| formula | symmetry | case | experiment | theory | result |
|---|---|---|---|---|---|
| BiCa2I | P63/mmc | - | - | r²SCAN+rVV10 | net magnetic moment 0.0 μB per atom |
| Ge3MoTe3O2F16 | C2 | - | - | HSE06 | calculated band gap 2.7 eV |
| scandium(III) sulfide (Sc2S3) | Fddd | - | - | an optimally tuned hybrid (PBE-based) | calculated excess of the least direct gap over the band gap, by the optimally tuned hybrid 0.03 eV; tuned share of exact exchange at short range 30.0 %; spread of the Wannier function that it's tuned on 2.22 Å² |
| Rb2TiO4H2 | C2/c | (100) face | - | r2SCAN | surface energy 0.3 J/m² |
| copper(I) vanadate (Cu3VO4) | C2/c | (31-2) face, on: cation | - | r²SCAN+U | adsorption energy of CO on a metal or metalloid ion -1.41 eV; adsorption energy of H2O on a metal or metalloid ion -1.09 eV; adsorption energy of CO on a metal or metalloid ion less that of H2O -0.32 eV |
| schafarzikite-type zinc antimonite | - | - | volume = 15.28 Å³/atom (diffraction) | HSE06 | volume 16 Å³ per atom |
| CuBaSi | Immm | - | - | r2SCAN | volume 27 Å³ per atom |
| CuCaF4 | I4/mcm | - | - | r2SCAN | net magnetic moment 0.0 μB per atom |
| Rb2Cr2O7 | C2/c | - | - | r2SCAN | formation energy -2.0 eV per atom |
| Ba3SrC6 | Cm | (110) surface | - | r²SCAN+rVV10 | surface energy 0.8 J/m² |
| Ir2Sr | P63/mmc | - | - | r2SCAN | surface energy of the lowest termination of the easiest face 1.15 J/m² |
| Ru5Nb2SiB2 | P4/mbm | - | - | r2SCAN | formation energy -0.7 eV per atom |
| Li2Mo3S4 | R-3 | - | - | r2SCAN | density 4.78 g/cm³; energy above competing phases 23 meV/atom; cohesive energy 4.60 eV/atom |
| ullmannite-type IrSbSe | - | - | - | HSE06 | calculated least direct gap 2.07 eV |
| V7La23BaBO48 | Pm | - | - | HSE06 | formation energy -3.3 eV per atom |
| Cd3TeSe2 | P3m1 | - | - | HSE06 | calculated least direct gap 0.97 eV |